First-principles data

GFN1-xTB (tight binding) run on ordered Ge0.1Si0.9 (I-4m2) finished: volume = 22.2 Å³ per atom
PBE+U run on AgCuCo2F6 (P2_1/m) finished: volume = 12.7 Å³ per atom
LDA run on IrPdSi2 (P2_1/m) finished: DOS near E_F (about ±0.2 eV) = 0.258 states/eV per atom
r2SCAN run on IrCo2Ni (P3m1) (remark: doubtful: it includes the strain energy of another functional's geometry) finished: formation energy from the elements = 0.04 eV atom⁻¹
PBE0@PBE run on GaB3N2As2 (Pmm2), at 4 GPa finished: theoretical energy band gap = 1.57 eV
PBEsol run on Ge3SSe2 (P-3m1) finished: volume = 20.7 Å³ per atom
PBEsol run on ZnB2CGe (Pmn2_1) finished: volume = 12.4 Å³ per atom
PBEsol run on cubic RbPbI3 (remark: without LO-TO splitting) finished: ω_max(Γ) = 89 cm-1
PET-MAD-S 1.6 (machine-learned potential) run on ordered In0.5Ga0.5N (P4/mmm), on the lattice of InScN2 finished: second-order elastic constant C44 = 145.9 GPa
PBE run on Hf3Zr3CN5 (P2/m) finished: DOS near E_F (about ±0.4 eV) = 0.294 states/eV per atom
vdW-DF2 run on CuSbBr4 (P2/m) (remark: doubtful) finished: CBM effective mass = 0.55 m0
PBE run on TiMo (Pm-3m) finished: ρ = 7.536 g/cm3, average distance from each atom to its closest neighbor = 2.741 angstrom, cell parameter a = 3.165 angstrom, average distance from the Ti site to its 8 nearest neighbors = 2.741 angstrom
r2SCAN run on YPb3 (Pm-3m) finished: second-order elastic constant C44 = 19.99 GPa, ν_H = 0.418, longitudinal wave velocity of the polycrystalline aggregate = 2.556 km s⁻¹, v_t (polycrystal) = 0.959 km s⁻¹, Debye temperature from elastic wave velocities = 105.8 K
PBE run on ordered Rb0.5Li0.5CdCl3 (P4/mmm), at 3 GPa (remark: doubtful) finished: m_h* (harmonic average over directions) = 0.606 m0
r2SCAN run on CoPt (Pm-3m) finished: net magnetization = 1.22 Bohr magnetons per atom [observed: CoPt (CuAu type, P4/mmm): saturation moment per atom = 1 μB (0 K, ordered state)]
rigid-ion Morse (force field) run on rutile SnO2, -0.8% biaxial strain in the (001) plane finished: E_strained − E_unstrained = 1.979 meV per atom, mean in-plane stress σ_∥ (positive = tensile) = -3.345 GPa
PBE0@PBE run on AlGe2TaO6 (Fm-3m) finished: theoretical energy band gap = 3.82 eV
PET-OMat-S+D3(BJ) (machine-learned potential) run on ordered In0.75Ga0.25Se (Pm), -1.2% uniaxial strain along [100] finished: volume = 27.9 Å³ per atom
PBE run on WVC (Pna2_1) finished: formation energy from the elements = -0.35 eV atom⁻¹
PET-OMat-S (machine-learned potential) run on CLYC (Cs2LiYCl6), -1.6% uniaxial strain along [001] finished: volume = 29.8 Å³ per atom [observed: unstrained Cs2LiYCl6 (Fm-3m): volume = 28.82 Å³/atom (diffraction)]
r2SCAN run on In3Al4P3As4 (R3m) finished: volume = 24.1 Å³ per atom
PBEsol run on Li2Cu2NCl (Immm), +1% biaxial strain in the (010) plane (remark: doubtful) finished: CBM effective mass = 0.66 m0
PBEsol run on WP (P-6m2), +1.5% biaxial strain in the (0001) plane finished: lowest q = 0 optical phonon frequency ν_opt (minus sign if imaginary) = 388.9 cm-1
SevenNet-l3i5 (machine-learned potential) run on hexagonal WSi2 (remark: without LO-TO splitting) finished: ω_max(Γ) = 366 cm-1 [observed: WSi2 (I4/mmm): highest zone-centre phonon = 450 cm⁻¹ (film, Raman scattering)]
WC run on NaCl-type ScS, +2% biaxial strain in the (001) plane (remark: without LO-TO splitting) finished: ω_max(Γ) = 334 cm-1
LDA run on Sn (Cmmm) (remark: doubtful) finished: DOS near E_F (about ±0.2 eV) = 0.525 states/eV per atom
PBE run on LaLuAl2O6 (Pmma), Pmma order with 67% unlike pairs finished: volume = 10.6 Å³ per atom
PBEsol run on Mn2IrCu (C2/m) finished: net magnetization = 0.00 Bohr magnetons per atom
PBEsol run on AuCuSn2 (P3m1), -1% uniaxial strain along [0001] finished: volume = 20.2 Å³ per atom
PBE run on Fe2PtPd2Ni3 (Pmm2) finished: ρ = 11.09 g/cm3, average distance from each atom to its closest neighbor = 2.551 angstrom, cell parameter a = 3.767 angstrom, b = 3.791 angstrom, cell parameter along the c axis = 7.294 angstrom, average distance from the Pt site to its 12 nearest neighbors = 2.700 angstrom
PBE run on 24R-SiC (R3m), +0.8% biaxial strain in the (10-10) plane finished: E_strained − E_unstrained = 2.164 meV per atom, mean in-plane stress σ_∥ (positive = tensile) = 4.155 GPa
GFN1-xTB (tight binding) run on GeSi5 (P3m1) finished: second-order elastic constant C44 = 39.33 GPa, ν_H = 0.273, empirical Vickers hardness estimate = 6.701 GPa, longitudinal wave velocity of the polycrystalline aggregate = 7.338 km s⁻¹, v_t (polycrystal) = 4.099 km s⁻¹, Debye temperature from elastic wave velocities = 482.5 K